At the DFT-LDA level, an 8-layer stack of BN in Ab Bc Ca Ab Bc Ca Ab Bc stacking (sites lettered from the bottom, anions in capitals) (remark: not checked against measurements) shows a computed band gap E_g of 3.3 eV.
According to RPBE//rev-vdW-DF2, Cu1 P2 in #14 (remark: on a k-mesh that can miss the band edges) has a computed band gap E_g of 0.8 eV. Experimentally, it has a band gap of 1.55 eV (optical absorption edge at room temperature).
At the r2SCAN+rVV10 level, cation-codoped polar orthorhombic HfO2 containing Sc (6.25% of cation sites) and Nb (6.25% of cation sites) (stress-free, one quasi-random Hf28Sc2Nb2O64 cell) (remark: not checked against measurements) shows a computed band gap E_g (counting any defect levels) of 3.6 eV.
At the GGA-PBEsol level, (Mg, Ti) co-doped layered hexagonal Al0.67Sc0.33N with 2.08% Mg and 2.08% Ti on the cation sites, layers held flat (stress-free, one quasi-random Al30Sc16TiMgN48 cell) (remark: the same calculation in HSE06 missed its lab check) shows a computed band gap E_g (counting any defect levels) of 1.4 eV.
According to r2SCAN meta-GGA, O-deficient orthorhombic Pca2_1 Hf0.5Zr0.5O2 with uncompensated vacancies on 3.12% of the O sites (stress-free, one quasi-random Hf16Zr16O62 cell) (remark: not checked against measurements) has a computed band gap E_g (counting any defect levels) of 1.7 eV.
At the DFT-LDA level, (Sr, Ti)-codoped w-AlN with Sr on 4.17% and Ti on 4.17% of cation sites (stress-free, one quasi-random Al44Sr2Ti2N48 cell) (remark: the same calculation in HSE06 missed its lab check) shows a computed band gap E_g (counting any defect levels) of 2.4 eV.
According to GGA-PBEsol, ZrO2:Gd (Pca2₁, 6.25% cation-site substitution, 1.56% of O sites vacant for charge balance) ((111) film at +2% biaxial strain, one quasi-random Zr30Gd2O63 cell) (remark: not checked against measurements; 4f levels left out) has a computed band gap E_g (counting any defect levels) of 3.5 eV.
At the HSE06 on r2SCAN+rVV10 geometries level, cerium-doped tetragonal-phase ZrO2 (P42/nmc), doping level 12.5% of cation sites (clamped to the polar phase's (001) plane at +2% biaxial strain, in its own lowest orientation, one quasi-random Zr28Ce4O64 cell) (remark: not checked against measurements; the tetragonal cell is distorted, and is tetragonal only on average) shows a computed band gap E_g (counting any defect levels) of 4.0 eV.
According to DFT-LDA, ZrO2:Ba (Pca2₁, 3.12% cation-site substitution, 1.56% of O sites vacant for charge balance) ((111) film at -3% biaxial strain, one quasi-random Zr31BaO63 cell) (remark: not checked against measurements) has a computed band gap E_g (counting any defect levels) of 3.6 eV.
According to G0W0@r2SCAN on r2SCAN+rVV10 geometries, Pca2₁ ZrO2 ((001) film at 0% biaxial strain) (remark: not checked against measurements) has a computed band gap E_g of 5.8 eV.
At the HSE06 on r2SCAN+rVV10 geometries level, Hf0.5Zr0.5O2:Ni (Pca2₁, 6.25% cation-site substitution, 3.12% of O sites vacant for charge balance) (stress-free, one quasi-random Hf15Zr15Ni2O62 cell, uniform polarization reversal with the polar and spacer layers swapping roles) shows a computed band gap E_g (at the transition state) of 4.4 eV.
At the DD-PBE0 on r2SCAN+rVV10 geometries level, rutile-type TiO2 with 1 Pb and 2 Ta substituted on the Ti sublattice per 8-formula-unit cell (lowest arrangement found, stress-free, space group Cm) (remark: not checked against measurements) shows a computed band gap E_g of 2.8 eV.
At the DFT-LDA level, ZrO2:Ce (Pca2₁, Ce on 6.25% of cation sites) ((111) film at +3% biaxial strain, one quasi-random Zr30Ce2O64 cell) (remark: not checked against measurements) shows a computed band gap E_g (counting any defect levels) of 2.1 eV.
At the HSE06 on r2SCAN+rVV10 geometries level, ZnO in the wurtzite structure ((0001) film at 0% biaxial strain) (remark: this method missed its lab check) shows a computed band gap E_g of 2.6 eV.
At the r2SCAN+rVV10 level, anatase TiO2 with 1 Al for Ti and 1 V for Ti in 8 formula units (lowest arrangement found, stress-free, space group P2) (remark: not checked against measurements) shows a computed band gap E_g of 2.0 eV.
According to GGA-PBEsol, layered hexagonal phase of Al0.67Sc0.33N with a boron cation fraction of 8.33%, constrained to stay flat (clamped to the wurtzite phase's (0001) plane at -2% biaxial strain, one quasi-random Al28Sc16B4N48 cell) (remark: the same calculation in HSE06 missed its lab check) has a computed band gap E_g (counting any defect levels) of 1.7 eV.
At the HSE06 hybrid DFT level, the P21/c monoclinic phase of ZrO2 with Cd dopants at 9.38% of cation sites and charge-neutralizing O vacancies at 4.69% of sites (stress-free, one quasi-random Zr29Cd3O61 cell) (remark: not checked against measurements) shows a computed band gap E_g (counting any defect levels) of 4.7 eV.
At the HSE06 on r2SCAN+rVV10 geometries level, polar orthorhombic (Pca21) ZrO2 with 12.5% Ge on the cation sites, the dopants filling adjacent cation planes in turn, normal to the a axis (stress-free, Zr28Ge4O64 cell, lowest unconstrained path found for polarization reversal in 32 formula units) shows a computed band gap E_g (at the transition state) of 5.3 eV.
At the HSE06 on r2SCAN+rVV10 geometries level, non-polar orthorhombic (Pbcn) HfO2 with Zr on 50% of the cation sites, with the dopants filling adjacent cation planes in turn, normal to the polar phase's c axis (stress-free, Hf16Zr16O64 cell) shows a computed band gap E_g (counting any defect levels) of 6.3 eV.
According to HSE06 on r2SCAN+rVV10 geometries, B4-type GaN with 41.7% of its cation sites occupied by Sc, columnar dopant ordering along the c axis (stress-free, Ga28Sc20N48 cell, uniform polarization reversal through the layered hexagonal structure) has a computed band gap E_g (at the transition state) of 2.8 eV.
At the HSE06 hybrid DFT level, HfO2:Dy (Pca2₁, 12.5% cation-site substitution, 3.12% of O sites vacant for charge balance) (stress-free, one quasi-random Hf28Dy4O62 cell) (remark: not checked against measurements; 4f levels left out) shows a computed band gap E_g (counting any defect levels) of 5.4 eV.
At the GGA-PBEsol level, cation-codoped polar orthorhombic ZrO2 containing Y (6.25% of cation sites) and Ta (6.25% of cation sites) (clamped to the polar phase's (001) plane at 0% biaxial strain, in its own lowest orientation, one quasi-random Zr28Y2Ta2O64 cell) (remark: not checked against measurements) shows a computed band gap E_g (counting any defect levels) of 3.6 eV.
According to HSE06 on r2SCAN+rVV10 geometries, (Zn, Ti)-codoped w-AlN with Zn on 16.7% and Ti on 16.7% of cation sites ((0001) film at +2% biaxial strain, one quasi-random Al32Zn8Ti8N48 cell) (remark: this method missed its lab check) has a computed band gap E_g (counting any defect levels) of 2.5 eV.
At the HSE06 on r2SCAN+rVV10 geometries level, polar orthorhombic (Pca21) ZrO2 with Y on 6.25% of the cation sites and compensating vacancies on 1.56% of the O sites, with the dopants filling adjacent cation planes in turn, normal to the polar phase's b axis (stress-free, Zr30Y2O63 cell, uniform polarization reversal through the tetragonal structure) shows a computed band gap E_g (at the transition state) of 5.1 eV.
At the HSE06 on r2SCAN+rVV10 geometries level, rutile TiO2 ((110) film at +2% biaxial strain, space group Ima2) (remark: not checked against measurements) shows a computed band gap E_g of 3.5 eV.
At the HSE06 on r2SCAN+rVV10 geometries level, monoclinic (P21/c) ZrO2 with Y on 12.5% of the cation sites and compensating vacancies on 3.12% of the O sites, with the dopants filling adjacent cation planes in turn, normal to the polar phase's a axis (stress-free, Zr28Y4O62 cell) (remark: not checked against measurements) shows a computed band gap E_g (counting any defect levels) of 5.2 eV.
At the HSE06 on r2SCAN+rVV10 geometries level, Mg/Ti co-doped zinc-blende GaN (4.17% Mg and 4.17% Ti, as fractions of cation sites) (stress-free, one quasi-random Ga44Mg2Ti2N48 cell) (remark: this method missed its lab check) shows a computed band gap E_g (counting any defect levels) of 2.9 eV.
At the r2SCAN+rVV10 level, tetragonal (P42/nmc) Hf0.5Zr0.5O2 (clamped to the polar phase's (101) plane at -3% biaxial strain, in its own lowest orientation, one quasi-random Hf16Zr16O64 cell) (remark: not checked against measurements) shows a computed band gap E_g of 4.8 eV.
According to HSE06 on r2SCAN+rVV10 geometries, ZrO2:Ce (Pca2₁, Ce on 3.12% of cation sites) (stress-free, one quasi-random Zr31CeO64 cell, uniform polarization reversal with oxygen crossing the cation planes, through Pbcm) has a computed band gap E_g (at the transition state) of 4.1 eV.
At the GGA-PBEsol level, monoclinic P21/c Hf0.5Zr0.5O2 doped with 6.25% Ce on the cation sites (clamped to the polar phase's (111) plane at 0% biaxial strain, in its own lowest orientation, one quasi-random Hf15Zr15Ce2O64 cell) (remark: not checked against measurements; the monoclinic phase is strongly distorted) shows a computed band gap E_g (counting any defect levels) of 2.3 eV.
At the DFT-LDA level, a (111) superlattice of perovskite SrTiO3 and SrZrO3 (1 and 3 cation planes in turn, stress-free, space group P21/c) (remark: not checked against measurements) shows a computed band gap E_g of 3.0 eV.
According to HSE06 on r2SCAN+rVV10 geometries, wurtzite GaN with Dy on 25% of the cation sites (stress-free, one quasi-random Ga36Dy12N48 cell) (remark: this method missed its lab check; 4f levels left out) has a computed band gap E_g (counting any defect levels) of 3.0 eV.